Computed values

At the DD-r2SCANH with spin-orbit coupling level, monoclinic YO(OH) shows a theoretical bandgap of 7.17 eV.
At the PBE level, the (110) surface plane of ordered Mg0.5Cd0.5Ag (Fm-3m, no. 225) shows a work function of 4.24 eV.
At the r²SCAN level, Rb2Cu9S6 (Pm) (no spin) shows a density ρ of 4.89 g cm⁻³, an energy of cohesion of 3.68 eV per atom and an electronic density of states at the Fermi level N(E_F) of 0.199 per eV per atom.
According to our DFT code (r2SCAN), GaSb containing 10^20.38 Si atoms/cm³, grown at 700 °C and anion richness 0 (0 = anion-poor, 1 = anion-rich) (remark: in holes, at the solubility limit) has a base-10 logarithm of the doping limit per cm³ of 20.50.
According to r2SCAN+rVV10, ordered AgI0.5Cl0.5 (R-3m, no. 166) has a ΔH_f of -0.45 eV per atom.
According to r²SCAN, KSrBi2O6 (Pmn21) has a mean atomic volume of 15.0 Å^3/atom.
At the PBE saddle and defect formation energies level, 0.1% Y-doped Al with 200 nm grains and Σ5(310) GBs shows a host diffusion activation energy Q_GB in the covered boundary of 1.05 eV.
At the r²SCAN level, SrGa2O4 (P6322, no. 182) shows a mean atomic volume of 15.0 Å^3/atom. When SrGa2O4 (P21/c) is measured, the volume is 14.42 Å³/atom (diffraction).
At the VASP (PBEsol with hybrid band edges) level, CuI containing 10^15 Li atoms/cm³, grown at 150 °C and anion richness 0.7 (0 = anion-poor, 1 = anion-rich) shows a log10 of the free hole concentration p in cm⁻³ of 18.32, an E_A − E_V of 0.150 eV, a base-10 logarithm of the compensating charge per cubic centimeter of 15.66 and a supersaturation Δμ of -0.507 eV.
At the r²SCAN level, interstitial H in NiCuAl2 (Fm-3m) shows a binding energy for single-H insertion of -1.10 eV, a volume change on inserting one H atom of 3.3 Å3 and a difference in total cell magnetic moment (with minus without one interstitial H atom) of 0.00 Bohr magnetons.
At the VASP (PBEsol with hybrid band edges) level, Al-doped 4H-SiC (10^20.25 cm⁻³) grown at 2000 °C with an anion share of 0.8 shows a log10 of the free hole concentration p in cm⁻³ of 17.70, a base-10 logarithm of the compensating charge per cubic centimeter of 18.35 and a supersaturation Δμ of 0.128 eV.
At the r2SCAN+rVV10 level, UO2(SO4) (P-1, no. 2) shows a ΔH_f of -2.30 eV per atom. When UO2(SO4) (phase not stated) is measured, the formation enthalpy is -1845.1 kJ/mol, or -2.3904 eV/atom (298.15 K).
According to HSE06, with the vacuum from r2SCAN+rVV10, the (10-1) surface plane of ThTeCl2 (P21/m, no. 11) has a HSE06 ionisation potential (IP) of 6.02 eV and an E_vac − E_CBM (HSE06, most stable face) of 3.67 eV.
At the the study of a defect (r2SCAN, against HSE06's band edges) level, substitutional As on the Se site (As_Se) in PdSeO4 (C2/c, no. 15) shows a defect formation energy E_f (E_F at midgap, most favorable chemical potentials) of 0.01 eV.
According to TASK, CsLiWO4 (I-4, no. 82) has a theoretical energy difference ΔE_g between the smallest direct and fundamental band gaps in TASK of 0.05 eV.
At the PBE level, Rh2Ga3 (P-3m1, no. 164) shows a density ρ of 8.65 g cm⁻³, a decomposition energy (negative if stable) of 78 meV/atom, an energy of cohesion of 4.39 eV per atom and an electronic density of states at the Fermi level N(E_F) of 0.64 per eV per atom.
At the HSE (25% exact exchange in Si, 33% in Ge) defect energies with mass action level, germanium containing 10^20.05 gallium atoms per cm³ and grown at 900 °C (remark: an upper limit) shows a base-10 logarithm of the compensating charge per cubic centimeter of 12.
At the HSE06 defect energies in mass action level, WS2 containing 10^20.65 Nb atoms/cm³, grown at 1100 °C and anion richness 0.7 (0 = anion-poor, 1 = anion-rich) shows a log10 of the free hole concentration p in cm⁻³ of 20.65 and a supersaturation Δμ of 0.0396 eV.
According to r²SCAN, Ca2Pd2Cd (Immm, no. 71) has a net spin moment of 0.00 μB per atom.
According to r²SCAN, wadsleyite (Mg2SiO4) has a theoretical bandgap of 5.59 eV. In the lab, Mg2SiO4 (forsterite, Pnma) shows an optical gap of 7.5 eV (single crystal, onset of absorption, possibly excitonic, band gap may be higher, optical transmission).
At the r2SCAN+rVV10 level, ZnIn2S4 (P21/m, no. 11) shows a ΔH_f of -0.82 eV per atom.
At the DFT code (LDA) level, diamond C(111) (θ_H = ⅔ ML, θ_Br = ⅓ ML) under an applied strain of −1.5% (remark: counted from the hydrogen-terminated face) shows a surface stress change of -0.858 N/m.
According to our DFT code (rVV10), the ZIF built from Zn nodes and linkers having F in positions 2, 4 and 5 has a static permittivity of 1.97, a density ρ of 1.19 g cm⁻³ and a largest cavity diameter (LCD) of 11.9 Å.
At the PBE level, CsBa4Au5 (Cmcm) shows a ΔH_f of -0.63 eV per atom.